Simulation summary

1. LiCaCoH6 (No. 216), (110) plane strained biaxially by -1%: DFT-PBEsol lowest optical phonon at the zone centre (negative if imaginary) 194.2 cm⁻¹, mean electronic relative permittivity 4.623, long-wavelength refractive index (mean over directions) 2.150
2. GaCoF6 (No. 148): DFT-r2SCAN formation energy -2.49 eV/atom
3. MgIrGa (No. 107), (001) plane strained biaxially by +2%: BLYP density of states within about 0.2 eV of the Fermi level 0.541 states/eV per atom, mean Fermi velocity 3.676 10⁵ m/s, energy relative to the unstrained cell 5.376 meV/atom, mean in-plane stress, positive in tension 2.277 GPa
4. B3N2As (No. 119), -2.4% strain applied along the [001] axis: DFT-r2SCAN volume 8.1 Å³/atom
5. Ag3TaSe4 (P-43m): rMS-RPBEl volume 30.6 Å³/atom
6. RbLuO2 (No. 194): DFT-HSE06 calculated smallest direct gap 5.169 eV
7. GaAlPSb (No. 25), (010) plane strained biaxially by +3%: SCAN0 (remark: doubtful) calculated band gap 1.19 eV
8. MnGaP2O8 (C2): DFT-PBEsol lowest optical phonon at the zone centre (negative if imaginary) 80.33 cm⁻¹
9. Ca2SrTi2O7 (No. 139): DFT-r2SCAN lowest optical phonon at the zone centre (negative if imaginary) 51.12 cm⁻¹, mean electronic relative permittivity 4.941, long-wavelength refractive index (mean over directions) 2.223, birefringence (extraordinary less ordinary index) -0.016
10. BaMgCu2 (No. 166): DFT-r2SCAN resistivity from phonons at 300 K (in the basal plane) 18.10 μΩ cm, resistivity from phonons at 300 K (along c) 42.97 μΩ cm, electron-phonon coupling constant λ 0.447, electrons' mean free path at 300 K 6.810 nm
11. dinickel silicide (Ni2Si) (No. 129): DFT-HSE06 (remark: doubtful: it includes the strain energy of another functional's geometry) formation energy -0.52 eV/atom [measured: Ni2Si (Pnma): formation enthalpy -141 kJ/mol (thermochemical value of Oelsen and Samson-Himmelstjerna)]
12. SnPtS4 (No. 156), (2,2) superlattice: r2SCAN+D3(BJ) volume 21.0 Å³/atom
13. LiScSn2O6 (No. 146), in the unit cell of LiAlSn2O6: DFT-PBEsol static dielectric constant 12.3
14. InAl3Sb4 (P3m1): DFT-PBEsol (remark: without LO-TO splitting) highest zone-center phonon 319 cm-1
15. BeZn3Se2Te2 (No. 25): LDA+U calculated band gap 1.44 eV
16. ScGa3 (No. 225): r2SCAN+SOC density of states within about 0.2 eV of the Fermi level 0.649 states/eV per atom, mean Fermi velocity 7.182 10⁵ m/s
17. PH2F3 (Cmcm), at 0.5 GPa: r2SCAN+D3(BJ) (remark: doubtful: it relaxed to a cell whose proportions differ from the given one's by over 8%) calculated smallest direct gap 7.343 eV
18. iron monosilicide (FeSi) (No. 191), in the unit cell of FeGe: DFT (LDA) magnetic moment 0.56 μB/atom [measured: unstrained FeSi (phase not stated): saturation moment per atom 0.1 μB (5 K, disordered alloy, per Fe atom, magnetisation measurements)]
19. Sc6NiRu2Ir3 (No. 12), +1% strain applied along the [010] axis: DFT-r2SCAN longest distance from Ir to its first shell of neighbours 2.775 Å, mean transverse strain -0.272 %
20. FrAu3Se2 (No. 12): DFT-r2SCAN volume 32.3 Å³/atom
21. Na2Ba (P63/mmc): DFT-PBEsol (remark: without LO-TO splitting) highest zone-center phonon 159 cm-1
22. Rb2MoI4Br2 (No. 139): r2SCAN+rVV10 volume 36.9 Å³/atom
23. CsPbIrH6 (No. 156): DFT (LDA) elastic constant C33 32.66 GPa, elastic constant C44 10.07 GPa, Poisson's ratio (Hill average) 0.276, longitudinal speed of sound in a polycrystal 2.459 km/s, transverse speed of sound in a polycrystal 1.367 km/s, elastic Debye temperature 187.1 K
24. TiPt2 (No. 139): DFT-HSE06 density of states within about 0.2 eV of the Fermi level 0.388 states/eV per atom, mean Fermi velocity 4.027 10⁵ m/s
25. titanium monoarsenide (TiAs) (No. 187), under biaxial strain of -3% in the (0001) plane, other dimensions fixed: DFT-r2SCAN mean distance to the nearest neighbour 2.570 Å, shortest distance from As to its first shell of neighbours 2.570 Å, longest distance from As to its first shell of neighbours 2.570 Å
26. BaNi2Si (Pmmn): DFT-r2SCAN lattice constant a 4.029 Å, lattice constant b 6.495 Å, lattice constant c 6.041 Å, density 5.941 g/cm³, mean distance to the nearest neighbour 2.528 Å [measured: a = 4.068, b = 6.58, c = 5.976 Å (X-ray diffraction, on the paper's own axes)]
27. InAl3As4 (No. 156): DFT-HSE06 calculated band gap 1.83 eV
28. PdCuMg2 (No. 123): DFT-PBEsol bulk modulus 91 GPa
29. Mg2SiGeBi4 (No. 82): DFT-r2SCAN density 6.054 g/cm³, mean distance to the nearest neighbour 2.746 Å, lattice constant a 6.601 Å, lattice constant c 12.41 Å, mean distance from the Bi site to its 4 nearest neighbours 2.804 Å
30. Rb2LaBiTe2S2 (No. 10): r2SCAN+SOC hole mass (harmonic mean over directions) 0.478 m_e
31. SnCl3 (No. 12): PET-OMAD-S+D3(BJ) (machine-learned potential) lowest optical phonon at the zone centre (negative if imaginary) 30.93 cm⁻¹
32. SrCuBiF (No. 129): PET-MAD-S 1.6 (machine-learned potential) (remark: without LO-TO splitting) highest zone-center phonon 301 cm-1